Simulation summary

r2SCAN+rVV10 run on Sn3MgO4 (space group Amm2) finished: hole effective mass (harmonic mean over directions) = 0.769 mₑ
r2SCAN+D3(BJ) run on ordered Ga₀.₅Al₀.₅Te₀.₁₂₅Se₀.₈₇₅ (space group P3m1, no. 156) finished: electron effective mass = 0.58 mₑ
HISS run on PbTiH₄ (space group R3̄m, no. 166) finished: softest optical mode frequency at q = 0 (negative if unstable) = -459.9 cm-1
DFT-PBEsol run on Sc₂S₂Te (space group Immm, no. 71), +1.5% (001) biaxial strain finished: computed band gap = 0.60 eV
SevenNet-0 (machine-learned potential) run on PtGe₄S₃Te₂ (space group I4mm, no. 107) finished: heat of formation = -0.09 eV/atom
SCAN+rVV10 run on FeRhAg (space group P4/nmm) (remark: not the ground state; doubtful: it includes the strain energy of another functional's geometry) finished: heat of formation = 0.08 eV/atom
DFT-HSE06 run on VHf₂SeS₅ (space group Cm, no. 8), at 1 gigapascals (remark: doubtful) finished: computed band gap = 0.52 eV
DFT-HSE06 run on Ba₃RuFe₂O₉ (space group P3̄m1, no. 164) finished: net spin moment = 0.80 μB/atom
DFT-HSE06 run on PbMg₂Se₂Te (space group Immm, no. 71), ε_[001] = +2.25%, uniaxial finished: atomic volume = 26.0 Å³ per atom
rVV10 run on C₄H₁₀F₄GeS₂ (space group P2₁/c, no. 14) finished: atomic volume = 10.1 Å³ per atom [experiment: volume 10.28 Å³/atom (120 K, diffraction)]
SevenNet-0 (machine-learned potential) run on Mg₂Sc₃GaO₈ (space group R3̄m, no. 166) (remark: without LO-TO splitting) finished: ω_max(Γ) = 617 cm-1
TPSS run on Tl₂PdS₂ (space group Cmc2₁, no. 36) (remark: doubtful: the gap is so narrow that the bands may be crossed or inverted) finished: computed band gap = 0.04 eV